CuAu-ordered AlGaAs2
functional: PBEsol
compression modulus: 71 GPa

TiN (Fm-3m), on the lattice of HfN
functional: PBEsol
compression modulus: 115 GPa
observed: unstrained TiN (Fm-3m): bulk modulus = 292 GPa

germanium (Ge), pressurized to 6 GPa
functional: PBEsol
compression modulus: 95 GPa
observed: Ge (4-coordinated, Fd-3m) at ambient pressure: bulk modulus = 75 GPa

C4 Hf1 Zr3 (Pm-3m)
functional: PBEsol
compression modulus: 241 GPa

Pd2 Si2 Zr1 (I4/mmm)
functional: PBEsol
compression modulus: 177 GPa

Se2 Sn3 Te1 (P-3m1)
functional: LDA
compression modulus: 57 GPa

Ge4 Ta1 W1 (P4/mmm)
functional: MACE-MPA-0 (machine-learned potential)
compression modulus: 168 GPa

perovskite potassium magnesium hydride
functional: PBEsol
compression modulus: 37 GPa

C3 Hf1 Ti2 (P-3m1)
functional: PBEsol
compression modulus: 258 GPa

thallium indium disulfide-II (R-3m)
functional: PET-OMAD-S (machine-learned potential)
compression modulus: 53 GPa

Al2 N4 Sc1 Y1 (R3m)
functional: PET-MAD-S 1.6 (machine-learned potential)
compression modulus: 201 GPa

zincblende hafnium carbide
functional: PBEsol
compression modulus: 164 GPa
observed: HfC (Fm-3m): bulk modulus = 241 GPa (298 K)

Al1 Ga1 P1 Sb1 (Pmm2), uniaxially strained by -1.2% along [010]
functional: PBEsol
compression modulus: 68 GPa

GeSiO4 (Cmmm)
functional: PBEsol
compression modulus: 263 GPa

rocksalt yttrium monosulfide
functional: PBEsol
compression modulus: 104 GPa
observed: bulk modulus = 96.9 GPa (single crystal, sound velocity at 30 MHz)

rutile osmium dioxide, pressurized to 2.5 GPa
functional: PBEsol
compression modulus: 326 GPa

Cu1 Ir1 Mo2 (Pmm2)
functional: PET-OMat-S (machine-learned potential)
compression modulus: 240 GPa

C3 Ti1 Zr2 (I4/mmm)
functional: PBEsol
compression modulus: 239 GPa

Li1 Sb1 Te2 (R-3m)
functional: PBEsol
compression modulus: 35 GPa

Cd1 Pb1 Se3 Sn1 (P3m1)
functional: PBEsol
compression modulus: 60 GPa

As1 In2 N1 (P-4m2)
functional: PBEsol
compression modulus: 83 GPa

wurtzite zinc sulphide (P63mc)
functional: PBEsol
compression modulus: 79 GPa
observed: bulk modulus = 76 GPa (single crystal)

C1 Ca1 Se3 (R-3c)
functional: MACE-MPA-0 (machine-learned potential)
remark: doubtful: it relaxed to a cell whose proportions differ from the given one's by over 8%
compression modulus: 26 GPa

CsCl-type cesium bromide, pressurized to 2 GPa
functional: PET-OMAD-S (machine-learned potential)
compression modulus: 25 GPa
observed: CsBr (CsCl structure, Pm-3m) at ambient pressure: bulk modulus = 15.93 GPa (293 K, adiabatic, ultrasonic pulse)

VMoC (P3m1)
functional: PET-OMat-S (machine-learned potential)
compression modulus: 235 GPa

hexagonal titanium diboride
functional: PET-OMAD-S (machine-learned potential)
compression modulus: 243 GPa
observed: bulk modulus = 244 GPa

B2AsSb (R3m), -0.75% uniaxial strain along [0001]
functional: PBEsol
compression modulus: 121 GPa

Li1 Na3 Te2 (Pn-3m)
functional: PBEsol
compression modulus: 22 GPa

Al1 N3 Sc2 (I4/mmm)
functional: PBEsol
compression modulus: 218 GPa

ferroelectric lithium niobate
functional: PBEsol
compression modulus: 116 GPa
observed: bulk modulus = 117.38 GPa (trigonal, single crystal, 298 K, Hill average of single-crystal constants, adiabatic, ultrasonic pulse)

Al2AsSb (P-4m2)
functional: PBEsol
compression modulus: 62 GPa

Ni2 Ti3 (P-3m1)
functional: SevenNet-l3i5 (machine-learned potential)
compression modulus: 105 GPa